DFT results

Crystal	Symmetry	measured	Theory	Result
triclinic Al15Sn8O28(PO4)	#1	-	r2SCANh	E_form -2.59 eV atom⁻¹
hexagonal ErNiAl	#189	-	r2SCAN	bulk modulus B_0 105 GPa
trigonal MgNbO3 (0001)	#165	-	r2SCAN	surface energy σ 1.83 J/m2
triclinic Na3Li(C2O4)2	#2	-	r2SCAN+rVV10	E_form -1.69 eV atom⁻¹
hexagonal HfNb3S6	#182	-	r2SCAN	net magnetic moment μ 0.09 μ_B/atom
tetragonal Cu4WO5	#82	-	r2SCAN+U+rVV10	theoretical density 6.41 g cm⁻³; ΔE vs. competing phases 131 meV atom⁻¹
triclinic Sn7Nb12O44	#2	-	r2SCAN	bulk modulus B_0 139 GPa
Nd2NiGeO6	P21/c	-	r2SCAN	shear modulus of elasticity 82 GPa; modulus of elasticity 212 GPa
hexagonal SnSi7	#186	-	r2SCAN+rVV10	average volume per atom 21.6 Å³ per atom
tetragonal TiFeCo2	#123	-	r2SCAN	site magnetic moment (max.) 3.15 Bohr magnetons; saturation magnetic polarisation J_s 1.34 T; absolute DOS spin polarization at E_F 38 %; energy gain of the FM state over the most stable alternative spin configuration 32 meV per magnetic atom
triclinic NiHf3O8	#1	-	r2SCAN	net magnetic moment μ 0.00 μ_B/atom
InGa5Se4S2	Cm	-	the study of doping limits (r2SCAN+rVV10, against HSE06's band edges)	p-type pinning energy relative to the VBM -0.44 eV; E_CBM − E_pin for n-type doping 0.03 eV; higher of the two doping limits, each measured into the gap from its band edge 0.03 eV
rhombohedral Rb2Y3BO4N2	#166	-	PBEsol ΔSCF, scaled to measurement	estimated lowest 4f→5d absorption energy of Ce³⁺ 2.39 eV
gupeiite (triiron silicide)	-	ordered moment = 2.15 μB (Cu2MnAl type, for Fe, Fe II site), saturation magnetisation = 1.24 T	r2SCAN	site magnetic moment (max.) 2.65 Bohr magnetons; saturation magnetic polarisation J_s 1.72 T; absolute DOS spin polarization at E_F 40 %; energy gain of the FM state over the most stable alternative spin configuration 80 meV per magnetic atom
tetragonal BaLaHOF2	#99	-	r2SCAN+rVV10	E_form -3.30 eV atom⁻¹
Ac5Sb4F3	P-1	-	G0W0 with spin-orbit coupling	computed electronic band gap 0.33 eV